DFT results

With PBE+D3(BJ), we obtain for Se [P3<sub>1</sub>21, trigonal] ((0001)-plane biaxial strain: +1.5%) an E(ε) − E(0) of 0.835 meV per atom and an average in-plane stress (tensile positive) of 0.408 GPa.
Calculations on 2H-SiC [P63mc] (started as wurtzite) with DFT-PBE yield a calculated band-gap energy of 2.3 eV. In experiments on it, the band gap is 3.2 eV (2H).
With DFT-PBE, we obtain for M'-YTaO4 [P2/c] (-2.4% biaxial strain in the (001) plane) a CBM effective mass of 1.86 m_e.
Calculations on MoSi<sub>2</sub>C<sub>3</sub> [Imm2, orthorhombic] with SevenNet-l3i5 (machine-learned potential) yield a formation energy per atom of 0.2 eV/atom.
With HSE06@PBE, we obtain for Zn<sub>2</sub>HfO<sub>4</sub> [Fd-3m, cubic] a calculated band-gap energy of 4.3 eV.
With DFT-HSE06, we obtain for VLiI<sub>2</sub>F [C2/m, monoclinic] (lattice parameters set to VCuI<sub>2</sub>F values) a maximum spin magnetic moment on a single atom of 2.107 μB.
Calculations on BaAu2 [P6/mmm] with DFT-PBE yield a density of states within about 0.2 eV of the Fermi energy of 0.303 states/eV per atom, a Fermi-surface average of v<sub>F</sub> of 7.070 10⁵ m/s, a ħω_p (directional average) of 4.095 eV, an ab-plane unscreened plasma frequency of 4.490 eV, an intraband plasma energy for polarisation parallel to the c axis of 3.158 eV and a directionally averaged resistivity–mean free path product of 24.36 10⁻¹⁶ Ω m².
Calculations on Mo<sub>6</sub>GaAl [Pm-3, cubic] with MACE-MPA-0 (machine-learned potential) yield a shear modulus (VRH average) of 105.1 GPa, an isotropic Young's modulus in the Voigt–Reuss–Hill (VRH) scheme of 279.3 GPa, a C<sub>11</sub> of 459.0 GPa, a C<sub>12</sub> of 178.6 GPa, a C<sub>44</sub> of 86.53 GPa and a Poisson's ratio (Voigt–Reuss–Hill average) of 0.329.
Calculations on GeBiSbSe<sub>4</sub> [I-4m2, tetragonal] (under 8 GPa pressure) with DFT-PBEsol yield a volume change of -10.56 %.
With DFT-PBE, we obtain for Ba2PbHf3O9 [P4/mmm] (at 5 GPa) a volume of 14 A^3/atom.
Calculations on AsFeO<sub>3</sub> [R3m, rhombohedral] (+6.75% shear, axes [1-100] and [0001]) with DFT-PBE yield a net magnetic moment μ of 0.0 μB per atom.
Calculations on HfTaC<sub>2</sub> [P4/mmm, tetragonal] (lattice parameters set to TiTaC<sub>2</sub> values) with LDA+SOC yield a density of states within about 0.2 eV of the Fermi energy of 0.266 states/eV per atom and a Fermi-surface average of v<sub>F</sub> of 7.785 10⁵ m/s.
Calculations on low quartz (SiO<sub>2</sub>) (uniaxial [0001] strain of +2%, laterally clamped) with non-SCC DFTB (tight binding) yield an E(ε) − E(0) of 1.064 meV per atom and a longitudinal stress in uniaxial tension (+) or compression (−) of 1.373 GPa.
With DFT (LDA), we obtain for MgS [P6<sub>3</sub>mc, hexagonal] a calculated lowest direct band-gap energy E<sub>dir</sub> of 3.361 eV.
With DFT-PBEsol, we obtain for CdCu<sub>5</sub> [P6/mmm, hexagonal] a bulk modulus of 127 GPa.
With PET-OMat-S+D3(BJ) (machine-learned potential), we obtain for InBAl<sub>2</sub>As<sub>4</sub> [Pm, monoclinic] (remark: without LO-TO splitting) an ω<sub>max</sub>(Γ) of 564 cm^-1.
With DFT-PBE, we obtain for Tb<sub>4</sub>Mn<sub>7</sub>Bi<sub>6</sub> [Im-3m, cubic] a length of lattice vector a of 9.161 angstrom.
With r2SCAN+rVV10, we obtain for SrPbRu<sub>2</sub>O<sub>6</sub> [I-42m, tetragonal] ((110)-plane biaxial strain: +1%) a density of states within about 0.2 eV of the Fermi energy of 0.298 states/eV per atom, a DOS spin polarization near E<sub>F</sub> of -71.19 % and a maximum spin magnetic moment on a single atom of 1.417 μB.
Calculations on α-W with DFT-r2SCAN yield a bulk modulus of 321 GPa. As measured, W (Im-3m) has a bulk modulus of 311 GPa (bcc).
Calculations on orthorhombic Ni<sub>2</sub>Ge with DFT-PBEsol yield a length of lattice vector a of 5.048 angstrom, a unit-cell parameter b of 3.791 angstrom, a unit cell dimension c of 7.186 angstrom, a mass density of 9.179 g/cc and a mean NN distance of 2.360 angstrom.
With DFT-r2SCAN, we obtain for Hf3ZrO8 [P-42m] (-1% uniaxial strain along [001]) a min. optical phonon freq. at Γ (imag. as negative) of 78.11 cm^-1, a ⟨ε<sub>∞</sub>⟩ of 4.837, a static refractive index n(0) averaged over directions of 2.199 and a linear birefringence (e-ray index minus o-ray index) of -0.116.
With PBE+U, we obtain for KCuMnF<sub>6</sub> [P-1, triclinic] a net magnetic moment μ of 0.0 μB per atom.
Calculations on monoclinic IrPdNi2Si4 [Pm] (-2% biaxial strain in the (010) plane) with DFT-PBEsol yield a density of states within about 0.2 eV of the Fermi energy of 0.287 states/eV per atom, an E(ε) − E(0) of 6.798 meV per atom and an average in-plane stress (tensile positive) of -4.228 GPa.
Calculations on alpha-PbO2-type TiO<sub>2</sub> ((010)-plane biaxial strain: -1%) with PET-MAD-S 1.6+D3(BJ) (machine-learned potential) yield a volume of 10 A^3/atom. When unstrained TiO2 (P42/mnm) is measured, the volume is 10.39 Å³/atom (300 K, diffraction).